DFT results

AgAuCl4 [C2/m, monoclinic] / PBE0-1/3 / theoretical minimum vertical band gap: 3.374 eV / 50th-percentile optical transition energy: 9.370 eV
FeRhPt4 [Amm2] / PBEsol / cell volume per atom: 14.4 Å³/atom
CdMg4SeTe4 [Imm2, orthorhombic] / r²SCAN / cell volume per atom: 32.6 Å³/atom
Al4N2AsSb [Pmm2, orthorhombic], +1% biaxial strain in the (100) plane / r²SCAN (remark: doubtful: the k-mesh, or the interpolation on it, may be too coarse) / a: 3.313 angstrom / density ρ: 4.143 g/cc / average nearest-neighbor distance: 2.096 angstrom / shortest Sb–X distance (X in the first shell): 2.615 angstrom / longest Sb bond length in the first coordination shell: 2.757 angstrom / strain component in the direction normal to (100): -0.707 %
VO2 [Fm-3m, cubic], on the lattice of WO2 / r²SCAN / theoretical E_g: 0.00 eV; vs measured: unstrained VO2 (P21/c): optical gap = 0.6 eV (threshold of d-d transitions, optical absorption)
RbCr5S8 [C2/m, monoclinic], +1.5% biaxial strain in the (001) plane / r²SCAN / net magnetic moment μ: 1.07 μ_B/atom
Mo [Im-3m] / r²SCAN / cell volume per atom: 15.7 Å³/atom; vs measured: volume = 15.58 Å³/atom (diffraction)
Ga5P2AsSb2 [I-4m2, tetragonal], -3% biaxial strain in the (001) plane, other dimensions held / HSE06 / theoretical E_g: 1.19 eV
Mg2SnSiN4 [I-4] / PBEsol (remark: without LO-TO splitting) / highest phonon wavenumber at q = 0 (without LO–TO splitting): 767 cm-1
TiAuAl [P6_3/mmc, hexagonal] / LDA+SOC / electronic DOS in a window of about ±0.2 eV centered on the Fermi energy: 0.939 states/eV per atom
Cu5Zn4In [P4/mmm, tetragonal], +1.6% uniaxial strain along [110] / HSE06 / cell volume per atom: 13.9 Å³/atom
Lu3CP [Cmcm, orthorhombic], on the lattice of Sc3CP / r²SCAN / average nearest-neighbor distance: 2.377 angstrom / mean Lu-site bond distance (CN = 2): 2.320 angstrom